Within DFT-PBEsol, C1b MnPtSb is found to have a density of states N(E) averaged over approximately E$_F$ ± 0.2 eV of 0.310 states/eV per atom, an average Fermi velocity of 7.113 10⁵ m/s, a spin polarisation of the electronic states near the Fermi level of 58.42 % and a largest local magnetic moment (spin contribution) of 4.093 μB. When MnPtSb (F-43m) is measured, the ordered moment is 4.02 μB (for Mn, the spin part alone, by x-ray magnetic circular dichroism).

Within DFT-PBE, the (110) surface of CoTi [Pm-3m] (12.5 Å film) (remark: doubtful) is found to have a density of states N(E) averaged over approximately E$_F$ ± 0.2 eV of 0.978 states/eV per atom.

Within r2SCAN+rVV10, the (010) surface of MnRuP2 [Pmc21] (18.3 Å film) is found to have a density of states N(E) averaged over approximately E$_F$ ± 0.2 eV of 0.495 states/eV per atom, a spin polarisation of the electronic states near the Fermi level of -25.81 % and a largest local magnetic moment (spin contribution) of 2.335 μB.

The (11-20) surface plane of rhombohedral Ca1 Ge2 Mg1 Si2 [R3m, #160] (thickness t = 5.8 Å) was studied in DFT-PBEsol, where its density of states N(E) averaged over approximately E$_F$ ± 0.2 eV equals 0.532 states/eV per atom.

A (10-10) thin film of C1 Ta2 (~8 Å thick, outermost Ta replaced by V) was studied in DFT-PBE, where its density of states N(E) averaged over approximately E$_F$ ± 0.2 eV equals 0.693 states/eV per atom, its spin polarisation of the electronic states near the Fermi level equals 20.65 % and its largest local magnetic moment (spin contribution) equals 1.302 μB.

A (111) thin film of Ge2 Ru1 (slab thickness of about 14 Å) was studied in LDA (VWN), where its density of states N(E) averaged over approximately E$_F$ ± 0.2 eV equals 0.638 states/eV per atom.

The (0001) surface of C40 VSi2 [P6422] (8.5 Å film) was studied in DFT-PBE, where its density of states N(E) averaged over approximately E$_F$ ± 0.2 eV equals 0.607 states/eV per atom, its spin polarisation of the electronic states near the Fermi level equals -8.55 % and its largest local magnetic moment (spin contribution) equals 1.025 μB.

Within DFT (LDA), the (11-20) surface of HfMoCN [P3m1] (7.4 Å film) is found to have a density of states N(E) averaged over approximately E$_F$ ± 0.2 eV of 0.545 states/eV per atom.